With DFT (PBEsol), we obtain for orthorhombic Zn5S2Se2Te (Imm2) (remark: without LO-TO splitting) a highest-frequency Γ mode without LO–TO splitting of 305 cm⁻¹. Calculations on tetragonal La3ZnN (P4/mmm) with hybrid DFT (HSE06) yield a cell volume per atom of 24.8 Å3/atom. With hybrid DFT (HSE06), we obtain for cubic Sr2ZrPdO6 (Fm-3m) a bulk elastic modulus of 178 GPa. With DFT (r2SCAN), we obtain for tetragonal copper cadmium germanium sulfide (I-4) (using the Cu2ZnGeS4 cell parameters) (remark: without LO-TO splitting) a highest-frequency Γ mode without LO–TO splitting of 390 cm⁻¹. In experiments on unstrained Cu2CdGeS4 (Pmn21), the highest zone-centre phonon is 388 cm⁻¹ (powder, 295 K, micro-Raman). Calculations on tetragonal CrFe2Pd2 (I4/mmm) (P = 4.5 GPa) with DFT (PBEsol) (remark: doubtful; without LO-TO splitting) yield a highest-frequency Γ mode without LO–TO splitting of 259 cm⁻¹. With vdW-DF3-opt2, we obtain for BaCuSi (P63/mmc) a D(E) averaged from about 0.2 eV below to about 0.2 eV above E_F of 0.697 states/eV per atom. Calculations on ZnZr3 (Pmm2) with rev-vdW-DF2 yield an E_form of -0.04 eV per atom. With PET-OMat-S (machine-learned potential), we obtain for tetragonal Al3As2Sb (I-4m2) an elastic modulus C44 of 43.85 GPa, a ν (Hill average) of 0.260, a Vickers hardness (empirical model) of 5.193 GPa, an aggregate compressional wave velocity V_P of 5.280 km/s, a transverse sound velocity v_t of the polycrystalline aggregate of 3.007 km/s and a Debye characteristic temperature from elastic data of 337.4 K. Calculations on monoclinic NbMoSi4 (C2/m) (P = 3 GPa) with SevenNet-l3i5 (machine-learned potential) (remark: without LO-TO splitting) yield a highest-frequency Γ mode without LO–TO splitting of 464 cm⁻¹. Calculations on half-Heusler LiMgBi with PET-OMAD-S (machine-learned potential) (remark: without LO-TO splitting) yield a highest-frequency Γ mode without LO–TO splitting of 251 cm⁻¹. With DFT (r2SCAN), we obtain for orthorhombic Bi4Se3O4 (Amm2) (under biaxial strain of -1.2% in the (010) plane) a cell volume per atom of 19.5 Å3/atom. With SCAN, we obtain for Hf2Rh6C (Fm-3m) a computed bandgap energy of 0.00 eV.